First-principles data

Compound	Symmetry	Case	Theory	Remark	Result	experiment
trigonal Pt₅S₇Se₃	No. 156	P3m1 order with 30% unlike pairs	r2SCAN+rVV10	-	electronic DOS in a window of about ±0.4 eV centered on the Fermi energy 0.130 states/eV per atom	-
tetragonal BaCu₂S₂	No. 139	-2% uniaxial strain along [100]	PBE+D3	without LO-TO splitting	highest optical phonon frequency at Γ 293 cm⁻¹	-
tetragonal CuO	No. 131	+1% biaxial strain in the (001) plane	DFT (LDA)	-	perpendicular strain ε⊥ along the (001) normal -0.780 %	-
paraelectric LiNbO₃	No. 167	-	SevenNet-l3i5+D3(BJ) (machine-learned potential)	-	structural energy difference relative to the R-3 form 4.61 meV per atom	-
omeiite (OsAs2)	Pnnm	+1% biaxial strain in the (010) plane	DFT (PBEsol)	without LO-TO splitting	highest optical phonon frequency at Γ 319 cm⁻¹	-
rhombohedral FePt	No. 166	-	DFT (PBE)	-	density ρ 14.72 g/cm³; average nearest-neighbour interatomic distance 2.697 Å; lattice constant a 2.734 Å; unit-cell parameter c 13.12 Å; average nearest-neighbor distance at the 12-coordinate Pt site 2.716 Å	FePt (P4/mmm): density 15.5 g/cm³ (equiatomic permanent-magnet alloy)
hexagonal ZnS	No. 186	+0.8% biaxial strain in the (0001) plane	DFT (PBEsol)	-	CBM effective mass 0.17 m_0	unstrained ZnS (F-43m): electron mass 0.2 m_e (infrared cyclotron resonance in pulsed fields)
beta-MnO₂	-	-	PET-OMat-S (machine-learned potential)	not the ground state	volume per atom 9.8 Å3/atom	volume 9.26 Å³/atom (diffraction)
tetragonal AsF₅	No. 87	-1.6% biaxial strain in the (001) plane	SevenNet-0+D3(BJ) (machine-learned potential)	-	energy relative to the unstrained structure 0.503 meV per atom; avg. in-plane stress (+ = tension) -0.369 GPa	-
trigonal SnGeSSe₃	No. 156	-0.8% biaxial strain in the (0001) plane	PBE+D3(BJ)	-	volume per atom 23.0 Å3/atom	-
monoclinic Pb₄GeSn₃	No. 3	+2% uniaxial strain along [001]	DFT (r2SCAN)	-	computed electronic band gap 0.00 eV	-
tetragonal TiNb₂N₃	No. 139	-	DFT (PBE)	-	lattice constant a 3.091 Å; unit-cell parameter c 13.09 Å; density ρ 7.323 g/cm³; average nearest-neighbour interatomic distance 2.148 Å	-